Computed values

Compound & Symmetry & Case & Theory & Remark & Result & experimental value \\
\hline
NbMoTe₄ & P-3m1 & biaxially strained by +2% in the (0001) plane, cell otherwise fixed & GAM & - & mean density of states in a window of roughly ±0.4 eV centred on EF 0.472 states/eV per atom & - \\
ordered TaTe₁.₇₅S₀.₂₅ & Pm & - & TASK & - & mean density of states in a window of roughly ±0.4 eV centred on EF 0.441 states/eV per atom & - \\
SnGe11 & C222 & - & optB88-vdW & - & mean density of states in a window of roughly ±0.4 eV centred on EF 0.051 states/eV per atom & - \\
GeSi₃C₃Sn & P3m1 & -3% uniaxial deformation along [0001] & HSE06 hybrid DFT & - & mean density of states in a window of roughly ±0.4 eV centred on EF 0.073 states/eV per atom & - \\
Sr₂ScRuO₆ & P4/mmm & ordered P4/mmm structure with 67% unlike-atom pairs & DFT (PBEsol) & - & mean density of states in a window of roughly ±0.4 eV centred on EF 0.540 states/eV per atom; energy relative to the Fm-3m ordering 51.36 meV/atom & - \\
AgCuSnTe₃ & P2₁/m & - & HSE06 hybrid DFT & - & mean density of states in a window of roughly ±0.4 eV centred on EF 0.361 states/eV per atom & - \\
Sc₂CrNi₉ & P4/mmm & - & mBEEF & - & mean density of states in a window of roughly ±0.4 eV centred on EF 0.882 states/eV per atom; highest spin magnetic moment among all atomic sites 2.421 μ_B & - \\
Pt₇Ni₄ & P-1 & +2% (010) biaxial strain & DFT (PBEsol) & - & mean density of states in a window of roughly ±0.4 eV centred on EF 1.505 states/eV per atom; spin polarization around the Fermi energy -34.62 %; highest spin magnetic moment among all atomic sites 0.760 μ_B; strain-induced change in total energy 11.48 meV/atom; avg. in-plane stress (+ = tension) 6.791 GPa & - \\
TaCd₁₂ & Im-3 & - & DFT (PBEsol) & - & mean density of states in a window of roughly ±0.4 eV centred on EF 0.415 states/eV per atom & - \\
Ti5MoFe6 & Immm & +3.6% uniaxial strain along [100] & MVS & doubtful & mean density of states in a window of roughly ±0.4 eV centred on EF 0.781 states/eV per atom; spin polarization around the Fermi energy 10.57 %; highest spin magnetic moment among all atomic sites 2.025 μ_B & - \\
CrAl₄ & I4/m & ferromagnetic & vdW-DF-cx & - & mean density of states in a window of roughly ±0.4 eV centred on EF 0.513 states/eV per atom; spin polarization around the Fermi energy -8.14 %; highest spin magnetic moment among all atomic sites 0.437 μ_B & - \\
CsUCuSe₃ & Cmcm & - & DFT-LDA & - & mean density of states in a window of roughly ±0.4 eV centred on EF 1.082 states/eV per atom; spin polarization around the Fermi energy 96.81 %; highest spin magnetic moment among all atomic sites 1.826 μ_B & - \\
Ta₂TiSi₃C₆ & P3m1 & biaxially strained by +3% in the (11-20) plane, cell otherwise fixed & HSEsol & doubtful: the average over energy may be far from the value at the Fermi level itself, and can even change the other way & mean density of states in a window of roughly ±0.4 eV centred on EF 0.248 states/eV per atom & - \\
Cu₃ZnAl₂ & Cmmm & - & DFT (PBEsol) & - & mean density of states in a window of roughly ±0.4 eV centred on EF 0.192 states/eV per atom; energy relative to the Imma ordering -0.277 meV/atom & - \\
SbSe₂ & Pa-3 & - & TASK & - & mean density of states in a window of roughly ±0.4 eV centred on EF 0.726 states/eV per atom & - \\
Nb₂MoWSe₈ & Pm & -1% (001) biaxial strain & rev-vdW-DF2 & - & mean density of states in a window of roughly ±0.4 eV centred on EF 0.435 states/eV per atom; strain-induced change in total energy 2.847 meV/atom; avg. in-plane stress (+ = tension) -2.031 GPa & - \\
Ca₂FeO₃Br & P4/nmm & - & r2SCAN+D3(BJ) & not the ground state & mean density of states in a window of roughly ±0.4 eV centred on EF 0.140 states/eV per atom; spin polarization around the Fermi energy -54.83 %; GH 38.43 GPa; Young's modulus (Voigt–Reuss–Hill average) 93.59 GPa; C11 165.4 GPa; C12 73.08 GPa & - \\
AlTeS & P2₁/c & shear strain of +1.5% between the [010] and [001] directions & BEEF-vdW & doubtful & mean density of states in a window of roughly ±0.4 eV centred on EF 0.211 states/eV per atom & - \\
CrAg₅ & Cmmm & up-up-down spin configuration & DFT (PBEsol) & - & mean density of states in a window of roughly ±0.4 eV centred on EF 0.354 states/eV per atom; spin polarization around the Fermi energy 3.71 %; highest spin magnetic moment among all atomic sites 3.735 μ_B; ΔE relative to the FM-initialised state -3.087 meV per Cr atom & - \\
MgScRhPt & P-42m & - & HSE12s & - & mean density of states in a window of roughly ±0.4 eV centred on EF 0.285 states/eV per atom & - \\
VMo₃B₄ & Cmc2₁ & ordered Cmc21 structure with 40% unlike-atom pairs & r2SCAN meta-GGA & - & mean density of states in a window of roughly ±0.4 eV centred on EF 0.490 states/eV per atom; energy relative to the Pm ordering 3.506 meV/atom & - \\
Pt₇GeSi₆ & P4/mmm & lattice fixed to that of Co₇GeSi₆ & DFT (PBEsol) & - & mean density of states in a window of roughly ±0.4 eV centred on EF 0.247 states/eV per atom & - \\
Ag₂Co₈Ni & C2/m & - & r2SCAN meta-GGA & - & mean density of states in a window of roughly ±0.4 eV centred on EF 0.737 states/eV per atom; spin polarization around the Fermi energy -66.27 %; highest spin magnetic moment among all atomic sites 2.054 μ_B & - \\
Ta2Nb2GeP7 & P1 & - & DFT (PBEsol) & - & mean density of states in a window of roughly ±0.4 eV centred on EF 0.309 states/eV per atom & - \\
theta-manganese mononitride & I4/mmm & - & DFT (PBEsol) & - & mean density of states in a window of roughly ±0.4 eV centred on EF 0.541 states/eV per atom; highest spin magnetic moment among all atomic sites 2.920 μ_B & MnN (theta-MnN, tetragonally distorted NaCl type, I4/mmm): ordered moment 3.3 μB (for Mn, 300 K, neutron powder diffraction) \\
TiNb₃Pd₁₂ & P-3m1 & - & HSE03 & - & mean density of states in a window of roughly ±0.4 eV centred on EF 0.677 states/eV per atom & - \\
TiSn₂NbSe₈ & P3m1 & -1% (0001) biaxial strain & HSE06+D3(BJ) & - & mean density of states in a window of roughly ±0.4 eV centred on EF 0.190 states/eV per atom; strain-induced change in total energy 2.269 meV/atom; avg. in-plane stress (+ = tension) -1.671 GPa & - \\
Hf₃FeCo₂ & P-3m1 & - & BEEF-vdW & - & mean density of states in a window of roughly ±0.4 eV centred on EF 0.681 states/eV per atom; spin polarization around the Fermi energy 22.41 %; highest spin magnetic moment among all atomic sites 0.961 μ_B & - \\
HfV2SnS8 & P2/m & - & r2SCAN+D3(BJ) & - & mean density of states in a window of roughly ±0.4 eV centred on EF 0.378 states/eV per atom; spin polarization around the Fermi energy 79.42 %; highest spin magnetic moment among all atomic sites 1.234 μ_B & - \\
Ir3Co & C2/m & spins 120° spiral & vdW-DF2 & - & mean density of states in a window of roughly ±0.4 eV centred on EF 1.407 states/eV per atom; highest spin magnetic moment among all atomic sites 1.333 μ_B & - \\
Sr3Ru2O7 & I4/mmm & +2% biaxial strain in the (110) plane & HSE06 hybrid DFT & - & mean density of states in a window of roughly ±0.4 eV centred on EF 0.197 states/eV per atom; spin polarization around the Fermi energy -96.07 %; highest spin magnetic moment among all atomic sites 1.266 μ_B & - \\
ordered Cu₅Al₀.₅In₀.₅ & P-62m & -1% (0001) biaxial strain & DFT (PBEsol) & - & mean density of states in a window of roughly ±0.4 eV centred on EF 0.279 states/eV per atom; strain-induced change in total energy 2.406 meV/atom; avg. in-plane stress (+ = tension) -3.143 GPa & - \\